Simulation summary

According to PET-OMat-S (machine-learned potential), the (010) facet of Al6Ni5Pt (#65) (film 6.2 angstroms in thickness) has a surface energy per unit area of 1.53 J/m². According to HISS, the (010) facet of Ga2Sc3N5 (#71) (film 4.4 angstroms in thickness) has a calculated Eg^dir of 2.992 eV. According to HSE06, the (11-20) surface of Ti6NO2 (P-31m) (10.2 Å film) has an electron work function of 3.53 eV. According to PBEsol, chalcopyrite CdSiSb2 has a volume of 29.9 Å^3/atom. At the r2SCAN+D3(BJ) level, a Rh_Ga center (site 1 of 2) in gamma-gallium(II) selenide (#160) (1/14 substitution) shows a total spin moment per cell of 2 μ_B and a maximum site-projected spin moment of 1.060 μ_B. According to r²SCAN, a neutral V_Ge center (site 8 of 12) in Ge6C (#160) (42-atom simulation cell) has a mean radial displacement of the defect's first coordination shell (positive outward) of -0.394 Å and a displacement d_max of the most displaced host atom of 0.441 Å. At the r²SCAN level, a neutral V_Pd center in Pd2PtBa4 (#122) (28-atom supercell, referenced to the pure elements) shows a defect formation enthalpy ΔHf of 0.94 eV. According to HSE06, silver sulphite (Ag2SO3) (#14) has a lattice parameter along the a axis of 4.721 Å, a cell parameter along the b axis of 7.985 Å, a c-axis length of 10.40 Å, a crystallographic density Dx of 5.335 g/cc, an average distance from each atom to its closest neighbor of 1.796 Å and an interaxial angle β in the conventional cell of 110.0 degrees. When it is measured, a = 4.651, b = 7.891, c = 11.173 Å (diffraction, on the paper's own axes) and the density is 5.4 g/cm³. According to HSE06, vanadium incorporated on the Zr sublattice in InNiRuZr (#216) (1/8 substitution) has a substitutional energy of 1.47 eV. According to PBEsol, Ir6FeMn (#123) has a calculated band gap of 0.00 eV. At the HISS level, the (10-10) surface of Sc3Rh2In3 (P-62m) (19.2 Å film) shows an electron work function of 3.50 eV. According to r2SCAN+D3(BJ), the (001) facet of InCaF6 (#225) (film 4.3 angstroms in thickness) has a DOS near EF (about ±0.2 eV) of 2.562 states/eV per atom. According to PBEsol, the (100) facet of CuLi5O4 (#12) (film 6.7 angstroms in thickness) has a surface energy per unit area of 1.50 J/m². According to HISS+SOC, the (110) facet of ZnPdRhMg (#216) (film 4.3 angstroms in thickness) has a DOS near EF (about ±0.2 eV) of 0.225 states/eV per atom. At the SOGGA level, W2SSeTe2 (P3m1) shows a calculated largest Eg near the Fermi energy of 0.369 eV and a calculated energy of the lowest unoccupied state relative to the highest occupied state of 0.369 eV. According to LDA, a neutral V_Al center (site 1 of 4) in Al4In3P2As5 (#8) (42-atom simulation cell) (remark: doubtful) has a calculated largest Eg near the Fermi energy of 0.835 eV. According to HSEsol, a 2D slab of TiHf4SSe9 (#8) (1 layer thick) has a calculated band gap of 0.91 eV. According to HSE06, an O_N center in P4N3Cl11 (#146) (1/6 substitution) (remark: doubtful: it relaxed to a cell whose proportions differ from the given one's by over 8%) has a substitutional energy of -0.95 eV. According to MS-PBEl, a (11-20)-cut slab of PdSrSb (thickness ≈ 9 Å, indices referred to the ordered cell, P substituted for the outermost Sb) has a DOS near EF (about ±0.2 eV) of 0.746 states/eV per atom. At the HSE12 level, the (110) surface of Ca2AuBi (Fm-3m) (10.6 Å film) shows an E_vac − E_CBM of 2.90 eV. According to DD-r2SCANH, strontium yttrium oxide (SrY2O4) (#141) has a calculated largest Eg near the Fermi energy of 6.612 eV and a calculated energy of the lowest unoccupied state relative to the highest occupied state of 6.612 eV. Measurements on SrY2O4 (Pnma) find a band gap of 6.1 eV (vacuum-ultraviolet reflectance). According to SCAN+rVV10, the (010) facet of InScYN3 (#59) (film 7.1 angstroms in thickness) has a calculated band gap of 1.58 eV. According to HSE12, MnLi2F5 (#2) has a calculated largest Eg near the Fermi energy of 5.266 eV, a calculated energy of the lowest unoccupied state relative to the highest occupied state of 5.266 eV and a maximum site-projected spin moment of 3.475 μ_B. At the r2SCAN+D3(BJ) level, Ga substituting for Se in AgSe2NbO7 (Cmcm) (1 in 8) shows a substitutional energy of -1.28 eV.